Computed values

PdSBr [C2/m, no. 12], (001)-plane biaxial strain: +3%
functional: HSE06 hybrid DFT
theoretical bandgap: 1.40 eV

Li3AsO4 [P-43n, no. 218]
functional: r2SCAN meta-GGA
CBM effective mass: 0.59 mₑ

Ge [C2/m]
functional: CHGNet 0.3.0 (machine-learned potential)
lowest zone-center optical phonon frequency (negative if imaginary): 29.31 cm⁻¹

Cd3ZnS2Te2 [Pmm2]
functional: r2SCAN meta-GGA
CBM effective mass: 0.11 mₑ

Mo5Mn4Ta [P4/mmm, no. 123]
functional: r2SCAN meta-GGA
remark: doubtful
elastic stiffness constant C13: 115.1 GPa
elastic stiffness constant C33: 209.4 GPa
elastic stiffness constant C44: 49.89 GPa
highest spin magnetic moment among all atomic sites: 2.831 μ_B
isotropic Poisson ratio (VRH): 0.357
longitudinal sound speed in the polycrystalline material: 4.724 km/s

Fe2Na6O5 [Cm, no. 8]
functional: r2SCAN meta-GGA
average distance from the Na site to its first coordination shell: 2.448 Å

Pt6TiAg [P4/mmm, no. 123]
functional: PET-MAD-S 1.6 (machine-learned potential)
elastic stiffness constant C44: 77.47 GPa
isotropic Poisson ratio (VRH): 0.332
longitudinal sound speed in the polycrystalline material: 3.989 km/s
shear sound speed (polycrystalline): 1.999 km/s
ΘD (elastic): 268.6 K

Zr2BAs [Cmcm, no. 63]
functional: MS1
cell volume per atom: 16.7 Å^3/atom

La3HfN2 [I4/mmm]
functional: revTPSS
remark: doubtful: it includes the strain energy of another functional's geometry
E_f: -0.93 eV per atom

Sn2CuSb3 [Cc, no. 9], under 2 GPa pressure
functional: r2SCAN meta-GGA
lattice parameter a: 7.671 Å
lattice constant b: 13.26 Å
cell length c: 7.663 Å
mass density: 6.029 g/cm³
average distance from each atom to its closest neighbor: 2.604 Å
minimum first-shell coordination distance d_min of Sb: 2.495 Å

Ga6IrBa [P4/mmm, no. 123]
functional: HSE06 hybrid DFT
mean density of states in a window of roughly ±0.2 eV centred on EF: 0.287 states/eV per atom

Ti3Te4 [P63/m, no. 176]
functional: DFT-LDA
mean density of states in a window of roughly ±0.4 eV centred on EF: 0.644 states/eV per atom
Voigt–Reuss–Hill shear modulus: 39.15 GPa
Hill-averaged Young's modulus: 95.12 GPa
elastic stiffness constant C11: 93.32 GPa
elastic stiffness constant C12: 32.19 GPa
elastic stiffness constant C13: 36.01 GPa

Rb2CaSe2O8 [R-3m]
functional: GLLB-SC
CBM effective mass: 0.62 mₑ

ordered CoGa0.8Al0.2 [P4/mmm, no. 123], uniaxial strain ε = +1.5% along [110]
functional: HSE06 hybrid DFT
theoretical bandgap: 0.00 eV

Ga2Mn5C3 [R-3m, no. 166]
functional: PBEsol+DMFT
max. long-lived d moment (PM state): 1.668 μ_B
max. d-shell μ_inst: 2.402 μ_B

MnTiO3 [R3c, no. 161]
functional: rigid-ion Morse (force field)
cell volume per atom: 10.8 Å^3/atom
experiment: MnTiO3 (R-3): volume 10.89 Å³/atom (diffraction)

TaZrSc2N4 [P2/m, no. 10], uniaxial strain ε = +0.75% along [001]
functional: PET-OMat-S (machine-learned potential)
cell volume per atom: 11.4 Å^3/atom

In3Lu [Pm-3m, no. 221]
functional: r2SCAN meta-GGA
cell volume per atom: 23.7 Å^3/atom
experiment: volume 23.59 Å³/atom (diffraction)

ordered Pd4Ga3Sn0.5Ge0.5 [R3, no. 146], (0001)-plane biaxial strain: +1%
functional: PET-OMAD-S (machine-learned potential)
E(ε) − E(0): 1.704 meV/atom
mean in-plane stress (negative in compression): 1.768 GPa

MoCl3 [Pm-3m, no. 221], under 1.5 GPa pressure
functional: r2SCAN meta-GGA
cell volume per atom: 26.6 Å^3/atom
experiment: MoCl3 (C2/c) at ambient pressure: volume 22.32 Å³/atom (diffraction)

ordered Ta0.5Nb0.5W0.5Mo0.5 [P4222, no. 93]
functional: TM
remark: doubtful: it includes the strain energy of another functional's geometry
E_f: -0.12 eV per atom

VAuTe2 [R-3m, no. 166], under 15 GPa pressure
functional: GGA-PBEsol
mean density of states in a window of roughly ±0.2 eV centred on EF: 0.417 states/eV per atom

PtSn2ZrS8 [P3m1, no. 156], uniaxial strain ε = +3% along [1-100]
functional: GLLB-SC
theoretical lowest direct bandgap: 1.957 eV

Nb2Co4AlGa [P4/mmm], P4/mmm order with 67% unlike pairs
functional: r2SCAN meta-GGA
cell volume per atom: 13.2 Å^3/atom

Zn5RuSc [P4/mmm, no. 123]
functional: PET-OMat-S (machine-learned potential)
lowest zone-center optical phonon frequency (negative if imaginary): 50.67 cm⁻¹

InS [I4/mmm, no. 139]
functional: DFT-LDA
cell volume per atom: 21.4 Å^3/atom
experiment: InS (Pnnm): volume 23.29 Å³/atom (diffraction)

Co6IrMo [P4/mmm, no. 123]
functional: OFR2
E_f: 0.06 eV per atom

Zn4Sr3Si2 [C2/m, no. 12], under 3 GPa pressure
functional: PBEsol+D3(BJ)
theoretical bandgap: 0.00 eV

ordered Ba0.5Ca0.5SrZnBi2 [Cm, no. 8], (001)-plane biaxial strain: +1.5%
functional: HSE06 hybrid DFT
theoretical bandgap: 0.26 eV

ordered AmOBr0.5Cl0.5 [P4mm, no. 99], (100)-plane biaxial strain: +1%
functional: GGA-PBEsol
highest spin magnetic moment among all atomic sites: 6.028 μ_B
E(ε) − E(0): 0.915 meV/atom
mean in-plane stress (negative in compression): 0.991 GPa

Sn2FeLiO6 [R3, no. 146], parallel (FM) spin order
functional: HSE06 hybrid DFT
net spin moment: 0.50 Bohr magnetons per atom

IrCaO3 [P6322, no. 182], (0001)-plane biaxial strain: +0.5%
functional: OFR2
theoretical bandgap: 0.00 eV
experiment: unstrained IrCaO3 (post-perovskite, Cmcm): band gap 0.34 eV (resistivity)